Calculated properties

Formula & Space group & Case & Theory & Remark & Result & lab value \\
\hline
RbH$_3$Se$_2$O$_6$ & No. 19 & - & HSE06 & - & computed VBM–CBM gap 5.78 eV & optical gap = 4.84 eV (single crystal, 293 K, optical absorption edge) \\
dolomite CaMg(CO3)2 & R-3 & - & B3LYP & - & formation energy -2.33 eV per atom & formation enthalpy = -2326.3 kJ/mol (dolomite, 298 K) \\
marcasite-type chromium diantimonide & - & - & PBE+U & - & longitudinal sound velocity 3.72 km/s; transverse sound speed c$_T$ 2.04 km/s; characteristic Debye temperature Θ 229 K & Debye temperature = 290 K (marcasite/loellingite type, 90 K, calorimetric, maximum of the temperature-dependent Debye temperature) \\
manganese tetraboride (MnB$_4$) & No. 14 & - & r2SCANh & - & site-resolved spin magnetic moment of Mn 0.84 Bohr magnetons & - \\
B1 silver fluoride & - & - & PBE0 & - & zone-centre transverse optical phonon frequency 161 cm^-1 & zone-centre TO phonon = 176 cm⁻¹ (low temperature) \\
titanium aluminum carbide 312 MAX phase & - & - & r2SCAN+rVV10 & without LO-TO splitting & highest Γ-point phonon frequency 677 cm^-1 & highest zone-centre phonon = 658 cm⁻¹ (Raman scattering) \\
cubic titanium carbide & - & - & rev-vdW-DF2 & - & formation energy -0.94 eV per atom & formation enthalpy = -44.1 kcal/mol (298 K, composition TiC0.996, corrected with newer TiO2 formation heat, combustion calorimetry) \\
BaB6 & Pm-3m & - & MS2 & - & unit cell dimension a 4.245 angstrom & a = 4.276 Å \\
c-indium oxide & - & - & PET-OMat (a learned potential that was trained on PBE), at its own relaxed structure and not DFT's & - & formation energy -1.58 eV per atom & formation enthalpy = -222.47 kcal/mol, or -1.9294 eV/atom (298 K) \\
YCd$_4$O$_{10}$B$_3$ & No. 8 & - & r2SCAN+rVV10 & - & formation energy -2.29 eV per atom & - \\
schreibersite (triiron phosphide) & - & - & vdW-DF3-opt2 & - & formation energy -0.37 eV per atom & formation enthalpy = -39 kcal/mol (298 K) \\
MnP-type IrSi & Pnma & - & vdW-DF3-opt2 & - & unit cell dimension a 5.551 angstrom; unit-cell parameter b 3.283 angstrom; unit-cell edge length c 6.264 angstrom & a = 5.546 Å (powder, on the paper's own axes) \\
Gd3Ga5O12 & Ia-3d & - & r2SCANh & - & atomic volume 11.8 Å^3/atom & volume = 11.87 Å³/atom (diffraction) \\
Sr-122 (SrFe$_2$As$_2$) & No. 139 & - & HSE06+D3 & - & computed direct gap E$_g$^dir 0.55 eV & - \\
CdI2-type magnesium iodide & - & - & r2SCAN0 & - & computed VBM–CBM gap 5.67 eV & - \\
CuSiO$_3$·H$_2$O dioptase & - & - & PBEsol & - & bulk modulus B 93 GPa & - \\
hemimorphite (Zn$_4$Si$_2$O$_7$(OH)$_2$·H$_2$O) & - & - & BEEF-vdW & - & second-order elastic constant C$_{33}$ 117 GPa; second-order elastic constant C$_{44}$ 16.7 GPa; second-order elastic constant C$_{66}$ 23.0 GPa & - \\
B1 zirconium carbide & - & - & optB88-vdW & - & computed VBM–CBM gap 0.00 eV & - \\
SrZrO3 & Pnma & - & HSEsol & - & computed direct gap E$_g$^dir 5.37 eV & - \\
zincblende aluminum arsenide & No. 216 & - & HSE06 & - & formation energy -0.61 eV per atom & formation enthalpy = -27.8 kcal/mol (298 K) \\
ilmenite sodium bismuthate & No. 148 & on the r2SCAN structure & r2SCAN0 & - & computed VBM–CBM gap 3.59 eV & band gap = 2.6 eV \\
AlZr$_3$ & No. 221 & - & OFR2 & - & bulk modulus B 104 GPa & - \\
trinickel silicide (Ni$_3$Si) & No. 221 & - & r²SCAN & - & atomic volume 10.4 Å^3/atom & - \\
Nb3Br8 & R-3m & - & HSEsol & in its own antiferromagnetic order & magnetization M 0.00 μ_B/atom & - \\
orthorhombic iron diselenide & - & - & MS2 & - & bulk modulus B 119 GPa & bulk modulus = 114.1 GPa (marcasite, single crystal, 298 K, third-order Birch-Murnaghan fit, K0' fixed at 4.6, single-crystal X-ray diffraction) \\
copper (Cu) & No. 225 & - & r²SCAN & - & E$_{coh}$ 3.89 eV per atom & cohesive energy = 337 kJ/mol (fcc, 0 K) \\
rocksalt europium sulfide & - & - & r2SCANh & the same as without the splitting, since it is a metal in r²SCANh & frequency of the highest optical mode at Γ with LO–TO splitting 179 cm^-1 & zone-centre LO phonon = 33 meV, or 266 cm⁻¹ (approximate value) \\
CaAlSiN3 & Cc & - & r2SCAN0 & - & formation energy -1.56 eV per atom & - \\
NaInTe2 & I4/mcm & on the r2SCAN+rVV10 structure & B3LYP & - & computed direct gap E$_g$^dir 1.84 eV & - \\
YbB6 & Pm-3m & - & r2SCAN0 & - & unit cell dimension a 4.125 angstrom & a = 4.14 Å (cubic) \\
sodium metasilicate (Na$_2$SiO$_3$) & No. 36 & - & PBEsol & - & formation energy -2.39 eV per atom & formation enthalpy = -1518 kJ/mol (298 K) \\
orthorhombic strontium bismuth niobate & - & on the r2SCAN structure & QSGW with the vertex & - & computed direct gap E$_g$^dir 4.57 eV & band gap = 3.43 eV (powder, UV-visible absorption edge) \\